Computed values

At the HISS level, Ta8V3Mo (I4mm) shows a V/N of 16.7 Å³ per atom.

At the LDA level, MnGeS₄ (C2/m, no. 12) (remark: doubtful: it relaxed to a cell whose proportions differ from the given one's by over 8%) shows a V/N of 16.8 Å³ per atom.

At the GGA-PBEsol level, CsAlSe₂ (Ama2, no. 40) shows a V/N of 37.2 Å³ per atom.

At the rVV10 level, Mo₄ReS₉Te (Cm, no. 8) shows a V/N of 19.4 Å³ per atom.

According to MACE-MPA-0 (machine-learned potential), Pd has a V/N of 15.5 Å³ per atom. Measurements on Pd (Fm-3m) find a volume of 14.71 Å³/atom (diffraction).

At the GGA-PBEsol level, Pd2Cu3Ga8 (Cmmm) shows a V/N of 15.6 Å³ per atom.

At the PET-OMAD-S (machine-learned potential) level, CuIn₂Sn₂ (C2/c, no. 15) shows a V/N of 22.9 Å³ per atom.

At the HSE level, RbK3Na2As2 (P3m1) shows a V/N of 33.6 Å³ per atom.

According to GGA-PBEsol, Zr4As3N (Pm-3m) has a V/N of 18.0 Å³ per atom.

At the GGA-PBEsol level, SnGeSeTe (R3m) shows a V/N of 26.2 Å³ per atom.

According to PET-OMAD-S (machine-learned potential), Na₃LiWO₅ (P1̄, no. 2) has a V/N of 11.6 Å³ per atom.

According to PET-OMat-S (machine-learned potential), Ni₂CoIn₂ (P3̄m1, no. 164) has a V/N of 16.1 Å³ per atom.

According to GGA-PBEsol, Al₂MnWO₈ (Cmmm, no. 65) has a V/N of 9.6 Å³ per atom.

According to GGA-PBEsol, Ta₂Nb₃Ni (R3̄m, no. 166) has a V/N of 16.8 Å³ per atom.

At the PET-OMat-S (machine-learned potential) level, NbFeIrAl (F4̄3m, no. 216) shows a V/N of 14.5 Å³ per atom.

At the GGA-PBEsol level, Sc5BiTe4 (Immm) shows a V/N of 24.8 Å³ per atom.

At the GGA-PBEsol level, Ag3GaAl2 (Pmmn) shows a V/N of 16.2 Å³ per atom.

At the GGA-PBEsol level, Sr₃MgIn (Cmcm, no. 63) shows a V/N of 36.8 Å³ per atom.

According to r²SCAN+D3(BJ), HfZr₂S₆ (P3̄1m, no. 162) has a V/N of 22.5 Å³ per atom.

At the GGA-PBEsol level, Sc₃Au₂Al₄ (C2/m, no. 12) shows a V/N of 17.9 Å³ per atom.

According to HSE, Sn₄Hg₂S₃Te₃ (Pm, no. 6) has a V/N of 29.7 Å³ per atom.

At the r²SCAN level, Ti₃MoAl₂ (P3̄m1, no. 164) shows a V/N of 15.9 Å³ per atom.

At the r²SCAN level, Ti4InGeN2 (P-6m2) shows a V/N of 13.5 Å³ per atom.

At the PET-MAD-S 1.6 (machine-learned potential) level, Li₃AgLu₄Te₈ (P3̄m1, no. 164) shows a V/N of 27.5 Å³ per atom.